Simulation summary

Q: What does HSE06 give for NiGe(BO3)2 (R-3)?
A: The volume is 9 Å³ per atom.

Q: What does r²SCAN+rVV10 give for CaMgAl (Imma)?
A: The volume is 24 Å³ per atom.

Task: estimate the r2SCAN result for ErRh4Ge6 (I-42m).
Answer: volume 17 Å³ per atom

Task: estimate the r2SCAN result for Ag16RuTa15O48 (R-3).
Answer: volume 12 Å³ per atom

Q: What does r2SCAN give for Ti11RhB24 (R-3m)?
A: The volume is 9 Å³ per atom.

Task: estimate the r2SCAN result for LiSrPrTeO6 (Cm).
Answer: volume 12 Å³ per atom

Task: estimate the r²SCAN+rVV10 result for MgGa2H8 (P-3m1).
Answer: volume 12 Å³ per atom

Q: What does r2SCAN give for ordered Ga0.5Al0.5P (P-4m2)?
A: The volume is 20 Å³ per atom.

Q: What does r2SCAN give for Hf6Fe16Si7 (Fm-3m)?
A: The volume is 13 Å³ per atom.

Q: What does HSEsol give for Ca5Pb2MgBr16 (Cm)?
A: The volume is 34 Å³ per atom.

Measurements on K2S3 (Cmc21) find a volume of 27.08 Å³/atom (diffraction).
Q: What does r²SCAN+rVV10 give for K2S3 (Cmc2_1)?
A: The volume is 26 Å³ per atom.

Task: estimate the HSE06 result for Bi4Mn3ScO12 (C2).
Answer: volume 13 Å³ per atom

Task: estimate the r2SCAN result for GdMgTl2 (P4/mmm).
Answer: volume 25 Å³ per atom

Task: estimate the PBEsol result for RhZn8Si7Sb16 (I-4).
Answer: volume 27 Å³ per atom

Task: estimate the r2SCAN result for MnGaF5 (C2/c).
Answer: volume 13 Å³ per atom

As measured, Pd6P (P21/c) has a volume of 14.72 Å³/atom (diffraction).
Q: What does r2SCAN give for Pd6P (P2_1/c)?
A: The volume is 15 Å³ per atom.